We ran HSE06 with spin-orbit coupling on Ag$_{2}$SiS$_{3}$ [P2$_{1}$/c, No. 14] and found that its difference between the direct and fundamental band gaps (HSE06+SOC) is 0.20 eV and its SOC-induced band gap narrowing (HSE06) is 0.01 eV. When a (01-18)-oriented Ga$_{2}$Se$_{3}$ surface [R-3m, No. 166] is calculated with r²SCAN+D4 (remark: perhaps lowered by a distortion), the surface energy γ is 0.25 J/m^2. When W$_{3}$Si$_{4}$ [I4/mmm, No. 139] is calculated with r²SCAN+rVV10, the G-modulus is 195 GPa and the Young's modulus (Y) is 465 GPa. When Fe$_{2}$Co$_{3}$Si [P-3m1, No. 164] is calculated with r2SCAN, the area-averaged γ of the equilibrium crystal shape (ECS) is 2.518 J/m^2, the particle flatness (Wulff model) is 1.02, the degree of elongation of the equilibrium particle shape is 1, the sphericity of the Wulff shape is 0.94 and the formation energy of a 5 nm nanoparticle is -0.112 eV/atom. We ran HSE06 on CsK(ClO$_{4}$)$_{2}$ [R-3m, No. 166] and found that its calculated minimum direct band gap is 7.89 eV. We ran G0W0 with the Wannier-Mott model (from r²SCAN) on FeSi-type RuSi (remark: estimated for the indirect exciton, with the direct one at 0.55 eV, and with the binding by the Wannier-Mott model) and found that its calculated G0W0+BSE optical gap is 0.43 eV. As measured, it has a band gap of 0.26 eV (electrical transport). We ran r2SCAN on RhZn$_{16}$Sn$_{15}$As$_{24}$N$_{8}$ [P1, No. 1] and found that its maximum local magnetic moment is 0.24 μ_B, its μ_0M_s is 0.00 T, its modulus of the electron spin polarization P(E$_{F}$) is 0.00 % and its energy gain of the FM state over the most stable alternative spin configuration is -8 meV per magnetic atom. We ran r2SCAN on Zr3Ge [P42/n] and found that its magnetic moment per atom is 0.00 Bohr magnetons per atom. When Zn$_{2}$FeAl$_{3}$O$_{8}$ [R-3m, No. 166] is calculated with HSE06, the calculated minimum direct band gap is 3.78 eV. We ran r2SCAN on WMnMg2O6 [P-1, No. 2] and found that its maximum local magnetic moment is 4.04 μ_B, its μ_0M_s is 0.00 T and its energy gain of the FM state over the most stable alternative spin configuration is -7 meV per magnetic atom. We ran r2SCAN on a (10-10)-oriented LiY$_{3}$Zn$_{2}$ surface [P-3m1, No. 164] and found that its surface energy γ is 1.14 J/m^2. We ran r²SCANh on Zn$_{26}$GaS$_{27}$ [F-43m, No. 216] (remark: the magnetic order is undecided) and found that its magnetic moment per atom is 0.01 Bohr magnetons per atom. We ran r²SCAN+U on a neutral Fe vacancy in FeF3 [Fd-3m] and found that its net moment change per monovacancy (ΔM$_{vac}$) is 3.34 μ_B. We ran r2SCAN on a (100)-oriented Y$_{2}$PdGe surface [P2$_{1}$/m, No. 11] and found that its E$_{ad}$ of H using r²SCAN is -0.74 eV, its E$_{ad}$ of S using r²SCAN is -3.176 eV and its E$_{ads}$(H) − E$_{ads}$(S) (r2SCAN) is 2.43 eV. We ran r2SCAN on a (114)-oriented alpha-Ta$_{5}$Si$_{3}$ surface and found that its surface energy γ is 2.69 J/m^2. We ran r²SCANh on NaBiSe$_{2}$ [R-3m, No. 166] and found that its volume is 26.8 Å³/atom. When Nb2Mo2AlC3 [P63mc] is calculated with r2SCAN, the magnetic moment per atom is 0.00 Bohr magnetons per atom. When a (001)-oriented La$_{3}$Si$_{4}$ surface [Immm, No. 71] is calculated with r2SCAN, the surface energy γ is 0.68 J/m^2. We ran r²SCAN+rVV10 on Y4As3 [R-3m] and found that its volume is 26.5 Å³/atom. We ran r2SCAN on an interstitial silver atom in Na$_{2}$CdGe$_{2}$Se$_{6}$ [Cc, No. 9] (remark: may include the filling of a band) and found that its binding energy of a single interstitial Ag atom is -1.20 eV. We ran r2SCAN on CaLaCrTiO$_{6}$ [Pc, No. 7] and found that its volume is 11.5 Å³/atom. When AgCuZnSiTeS$_{3}$ [P1, No. 1] is calculated with r2SCAN, the G-modulus is 25 GPa and the Young's modulus (Y) is 68 GPa. When a neutral Cr vacancy in Sr2CrTaO6 [Fm-3m] (Cr-rich) is calculated with r²SCAN+U, the E$_{f}$ is 8.14 eV. When TaAu$_{2}$ [Immm, No. 71] is calculated with r2SCAN, the G-modulus is 68 GPa and the Young's modulus (Y) is 185 GPa.